Computed values

We ran WC on a neutral Sn vacancy defect in YAuSn [P63mc, #186] (periodic cell with 36 atoms) and found that its N(E) within ~0.4 eV of E_F is 0.330 states/eV per atom.

When a Sn-for-Ga substitution (site 2 of 4) in Ga6P5N [Cm, #8] (1/18 substitution) is calculated with PBEsol, the substitution energy E_sub is 0.89 eV.

We ran PBEsol on the (111) surface plane of L12 Co3Al (film thickness 4.1 Å) and found that its γ_surf is 2.01 J m-2.

When MoSeTe [P-6m2] is calculated with rVV10, the cell length a is 3.474 Å and the lattice parameter c is 13.66 Å.

When a neutral Al vacancy defect (site 2 of 4) in Al4As3Sb [Cm, #8] ((10-10) biaxial strain ε = +1.2% (indexed on the ordered crystal's axes), 32 atoms per cell) is calculated with PBEsol, the average displacement of first-nearest-neighbor atoms away from the defect site is -0.123 Å and the largest atomic shift in the host crystal is 0.162 Å.

When neutral Ge on the Si site (site 2 of 2) in GeSi5N8 [I-4, #82] (28-atom supercell, referenced to the pure elements) is calculated with PBE, the formation enthalpy is 2.26 eV.

We ran r2SCAN+rVV10 on HfNbS4 [P-3m1, #164] and found that its N(E) within ~0.4 eV of E_F is 0.334 states/eV per atom.

When the (110) surface plane of CoPd [Pmmm, #47] (film thickness 8.5 Å) is calculated with optB88-vdW, the net magnetization is 1.05 μ_B/atom.

We ran LDA on a Mg-for-Ga substitution in Cu2InGaO4 [P-3m1, #164] (1/4 substitution) (remark: doubtful: it includes the strain energy of another functional's geometry) and found that its substitution energy E_sub is -1.15 eV.

We ran PBE on the (110) surface of NiCuAl2 [P4/mmm] (8.3 Å film) and found that its work function Φ is 4.70 eV.

We ran HSE06 on a neutral Te vacancy defect (3-fold site) in a sheet of Bi4Te3Se3 (periodic cell with 20 atoms) (remark: doubtful) and found that its EA is 4.51 eV.

We ran PBE on a neutral F self-interstitial in RbKAl2F8 [Cmmm, #65] (periodic cell with 24 atoms) and found that its total magnetic moment per cell is 1 μ_B and its largest local magnetic moment (spin contribution) is 0.599 μ_B.

When neutral Sb on the Al site in InAlSb2 [P-4m2, #115] (periodic cell with 32 atoms) is calculated with WC, the theoretical occupied-unoccupied gap is 0.052 eV.

When HfNiGe [I-4m2] (under +2% of biaxial strain in the (001) plane (on the ordered crystal's own axes)) is calculated with AM05, the theoretical widest band gap in the vicinity of the Fermi level is 0.451 eV and the theoretical occupied-unoccupied gap is 0.451 eV.

When the (11-20) surface plane of GaAlP2 [P3m1, #156] (film thickness 9.6 Å) is calculated with CHGNet 0.3.0 (machine-learned potential), the γ_surf is 0.45 J m-2.

We ran PBE on the (110) surface plane of CrFeB8 [P2/m, #10] (film thickness 5.0 Å) (remark: doubtful) and found that its average nearest-neighbor distance is 1.730 Å, its distance between the top and bottom atomic planes of the slab is 3.430 Å and its shortest interatomic contact is 1.631 Å.

When Se substituting for B in Co2B [I4/mcm] (1 in 8) is calculated with PBE, the substitution energy E_sub is 2.86 eV.

We ran PBEsol on Au2Ag [Immm, #71] and found that its N(E) within ~0.2 eV of E_F is 0.273 states/eV per atom and its Fermi velocity averaged over the Fermi surface is 11.63 10⁵ m/s.

We ran LDA on spinel Fe2GeO4 and found that its E_f is -1.51 eV per atom.

When LaSb2 [Cmce, #64] is calculated with PBE, the cell length a is 6.404 Å, the b lattice parameter is 6.272 Å and the lattice parameter c is 18.55 Å. Experimentally, LaSb2 (Cmce) has a = 4.42, c = 18.56 Å (diffraction, on the paper's own axes).

When the (100) surface plane of Cd3STe2 [I-4m2, #119] (film thickness 6.8 Å) is calculated with HSE06@PBE, the EA is 3.90 eV.

We ran SCAN on Ti6Mo6Al23Ga [Imm2, #44] and found that its N(E) within ~0.4 eV of E_F is 0.574 states/eV per atom.

We ran TPSS on a C-for-B substitution in AlB2-type YB2 (-1% (0001) epitaxial strain, dopant fraction 1/16) and found that its N(E) within ~0.4 eV of E_F is 0.323 states/eV per atom.

When the (100) surface plane of TiVO4 [I-4m2, #119] (film thickness 7.5 Å) is calculated with PBE, the work function Φ is 4.72 eV.

We ran r²SCAN on the (110) surface plane of tetragonal rutile SnO2 (film thickness 10.1 Å) and found that its average nearest-neighbor distance is 2.023 Å, its distance between the top and bottom atomic planes of the slab is 9.387 Å and its shortest interatomic contact is 1.987 Å.

When the (110) surface plane of anatase (TiO2) (film thickness 6.7 Å) is calculated with Buckingham (force field), the γ_surf is 2.22 J m-2. Experiment gives TiO2 (anatase, I41/amd) a mean surface energy of 0.7 J/m².

When N substituting for O in Sr2Cu3O4Br2 [I4/mmm] (25% N) is calculated with optB86b-vdW (remark: doubtful), the N(E) within ~0.4 eV of E_F is 0.396 states/eV per atom, the total magnetic moment per cell is 0.000 μ_B and the largest local magnetic moment (spin contribution) is 0.000 μ_B.

We ran PBE+D3(BJ) on Sn2S3Se [P3m1, #156] and found that its cell length a is 3.712 Å and its lattice parameter c is 11.72 Å.

We ran PBE on a neutral O vacancy (next to 2 Al) in CaLaAlO4 [I4mm] (35-atom cell, from the pure elements) and found that its formation enthalpy is 6.14 eV.

When P at a substitutional site in a sheet of C (1/32 substitution) is calculated with WC, the total magnetic moment per cell is 0.961 μ_B and the largest local magnetic moment (spin contribution) is 0.053 μ_B.

We ran r²SCAN on a free-standing 2D crystal of CdMnCl4 [C2/m, #12] (2 ML) and found that its largest local magnetic moment (spin contribution) is 4.433 μ_B.

We ran PBEsol on a neutral Na vacancy defect in Na2MnCl4 [Pbam, #55] (periodic cell with 28 atoms) and found that its total magnetic moment per cell is 19 μ_B and its largest local magnetic moment (spin contribution) is 4.168 μ_B.